Computed values

half-Heusler zirconium nickel tin [F4̄3m] was studied in a calculation of effective masses (r2SCAN on HSE06's structure, without spin-orbit coupling), where its lightest principal electron mass equals 0.60 m₀, its effective electron mass mn* in the direction of largest mass equals 0.60 m₀, its m*_DOS,e equals 1.72 m₀, its splitting between the lowest and next conduction bands at the conduction band minimum equals 1.49 eV, its smallest vertical gap to the next band up among states near the conduction band edge equals 1.43 eV and its energy separation between the CBM and the opposite-spin conduction band edge equals 0.00 eV. Experimentally, ZrNiSn (F-43m) has an electron mass of 2.9 mₑ (a density-of-states mass, with all three valleys, at 17 K, by angle-resolved photoemission, on a single crystal doped with antimony).
Ga₂CuAsTe₂ [I4̄m2] was studied in r2SCAN+rVV10, where its lightest principal electron mass equals 0.07 m₀, its effective electron mass mn* in the direction of largest mass equals 0.07 m₀, its splitting between the lowest and next conduction bands at the conduction band minimum equals 0.70 eV, its smallest vertical gap to the next band up among states near the conduction band edge equals 0.62 eV, its energy separation between the CBM and the opposite-spin conduction band edge equals 0.00 eV and its hole effective mass in the lightest direction equals 0.32 m₀.
chalcopyrite SnMgAs₂ was studied in r²SCAN, where its lightest principal electron mass equals 0.10 m₀, its effective electron mass mn* in the direction of largest mass equals 0.10 m₀, its splitting between the lowest and next conduction bands at the conduction band minimum equals 0.83 eV, its smallest vertical gap to the next band up among states near the conduction band edge equals 0.76 eV, its energy separation between the CBM and the opposite-spin conduction band edge equals 0.00 eV and its hole effective mass in the lightest direction equals 0.44 m₀.
VCu₃Se₂S₂ [Cmm2] was studied in r²SCAN, where its lightest principal electron mass equals 1.96 m₀, its effective electron mass mn* in the direction of largest mass equals 2.31 m₀, its splitting between the lowest and next conduction bands at the conduction band minimum equals 0.28 eV, its smallest vertical gap to the next band up among states near the conduction band edge equals 0.08 eV, its energy separation between the CBM and the opposite-spin conduction band edge equals 0.00 eV and its hole effective mass in the lightest direction equals 0.80 m₀.